PBEsol gives Fe2PtNiN [P4/mmm] (at 15 GPa) a net magnetization of 1.17 μB/atom.

r2SCAN gives MnPd3Ni4 [Immm] (on the lattice of MnPd3Cu4) a net magnetization of 1.02 μB/atom.

HSE12s predicts that cubic BaSrPbRuO6 [F-43m, No. 216] (remark: not the ground state) has a net magnetization of 0.32 μB/atom.

HSE06 gives hexagonal FeCo3Ni3 [P63/m, No. 176] (ε_biax = -1.2% in the (0001) plane) a net magnetization of 1.47 μB/atom.

rev-vdW-DF2 predicts that alpha-O [C2/m] (+1% uniaxial strain along [010]) (remark: doubtful: a reported test of magnetic order or of stability may not show what is said of it) has a net magnetization of 1.00 μB/atom.

r2SCAN gives orthorhombic FeRhPt4 [Amm2, No. 38] (at the lattice parameters of FeRhNi4) a net magnetization of 0.75 μB/atom.

LDA predicts that Fe3AlGe2 [P6/mmm] has a net magnetization of 0.69 μB/atom.

PBEsol+SOC predicts that trigonal VMo2TaSe8 [P3m1, No. 156] has a net magnetization of 0.08 μB/atom.

LDA+U gives rhombohedral LaRu2FeO6 [R3, No. 146] (remark: doubtful) a net magnetization of 0.32 μB/atom.

LDA (VWN) gives cubic PuIn3 [Pm-3m, No. 221] a net magnetization of 0.00 μB/atom.

r2SCAN gives orthorhombic Fe2CoPt3 [Cmmm, No. 65] (P = 5 GPa) a net magnetization of 1.57 μB/atom.

PBEsol predicts that hexagonal NpAlGa [P6/mmm, No. 191] (ε_biax = +3.6% in the (0001) plane) has a net magnetization of 1.24 μB/atom.

PBEsol predicts that trigonal TiTa3Co8 [P3m1, No. 156] has a net magnetization of 0.18 μB/atom.

TASK gives rhombohedral NaTbO2 [R-3m, No. 166] a net magnetization of 1.50 μB/atom.

PBEsol gives rhombohedral KRhF6 [R-3, No. 148] (ε_biax = -1% in the (10-10) plane) a net magnetization of 0.25 μB/atom.

HSE06 gives monoclinic Co4Pd3Pt2 [C2/m, No. 12] (at the lattice parameters of Co4Pd3Ni2) a net magnetization of 1.11 μB/atom.

TM gives trigonal CoIr [P3m1, No. 156] a net magnetization of 0.84 μB/atom.

HISS predicts that monoclinic MnFeCo2Pd6 [P21/m, No. 11] has a net magnetization of 1.40 μB/atom.

SCAN+rVV10 gives rhombohedral iron platinum (FePt) [R-3m, No. 166] a net magnetization of 1.64 μB/atom. Measurements on FePt (P4/mmm) find a saturation moment per atom of 1.7 μB (magnetization).

PBEsol predicts that cubic Sr2RuAlO6 [Fm-3m, No. 225] (+2% biaxial strain in (001), no Poisson relaxation) (remark: not the ground state) has a net magnetization of 0.27 μB/atom.

r2SCAN gives tetragonal Ba3V2O6 [I4/mmm, No. 139] a net magnetization of 0.33 μB/atom.

r2SCAN predicts that orthorhombic VAu2 [Cmcm, No. 63] (ε_biax = -1.5% in the (001) plane) has a net magnetization of 0.00 μB/atom.

AM05 predicts that monoclinic sodium manganese(III) oxide (NaMnO2) [P2/c, No. 13] has a net magnetization of 0.00 μB/atom.

PBEsol+SOC gives tetragonal W2CoPt9 [P4/mmm, No. 123] a net magnetization of 0.13 μB/atom.

HSE06 predicts that tetragonal UCuAs2 [P4/nmm, No. 129] (ε_biax = +1% in the (001) plane) has a net magnetization of 0.54 μB/atom. In the lab, unstrained UCuAs2 (P4/nmm) shows a saturation moment per atom of 0.3175 μB (single crystal, magnetisation).

PBEsol gives BaMn2Si2 [I4/mmm] a net magnetization of 0.00 μB/atom.

r2SCAN gives CrFe5Cu2 [I4/mmm] (remark: doubtful) a net magnetization of 1.31 μB/atom.

HSE12s gives monoclinic Fe3Pt2Ni [C2/m, No. 12] (P = 3 GPa) a net magnetization of 1.92 μB/atom.

r2SCAN gives hexagonal Fe2Sn [P63/mmc, No. 194] a net magnetization of 1.63 μB/atom.

r2SCAN+rVV10 gives Fe3Ni [R-3m] a net magnetization of 2.25 μB/atom.

v2-sregTM predicts that tetragonal Fe2CoPtNi2 [P4mm, No. 99] has a net magnetization of 1.47 μB/atom.

HSE06 gives cubic Pt7Ni [Fm-3m, No. 225] (-2% uniaxial strain parallel to [111]) a net magnetization of 0.47 μB/atom.